Calculated properties

HSE06 hybrid DFT gives Mo a theoretical bandgap of 0.00 eV. As measured, Mo (Im-3m) has a band gap of 0 eV (a metal, no gap).

r2SCAN+rVV10 predicts that ordered Sn0.75Ge0.25Se in Pm (-0.75% uniaxial deformation along [010]) has a theoretical bandgap of 0.73 eV.

HSE06 hybrid DFT predicts that ordered Mg0.25Cd0.75Se0.5Te0.5 in Cmm2 has a theoretical bandgap of 1.73 eV.

SCAN0 predicts that Na2HfF6 in P-31m has a theoretical bandgap of 10.92 eV.

HSE06 hybrid DFT gives ordered Rb0.8K0.2H in R-3m ((0001) plane strained biaxially by -3%) a theoretical bandgap of 3.86 eV.

HSE06 hybrid DFT gives Hg2Cd4S3TeSe2 in Cm a theoretical bandgap of 0.72 eV.

r2SCAN+SOC gives TlNa2PSe4 in I-42m (external pressure of 4 GPa) a theoretical bandgap of 2.06 eV.

WC gives SrZn3O4 in Pm-3m a theoretical bandgap of 0.00 eV.

r2SCANh predicts that NaLuO2 in I41/amd has a theoretical bandgap of 5.55 eV.

GW (G0W0@r2SCAN) predicts that ordered Hg0.75Mg0.25Se0.25Te0.75 in Pmm2 has a theoretical bandgap of 0.47 eV.

HSE06+D3 predicts that AlLuBr6 in C2 has a theoretical bandgap of 4.72 eV.

rVV10 predicts that Au4ScZr3 in I4mm has a theoretical bandgap of 0.00 eV.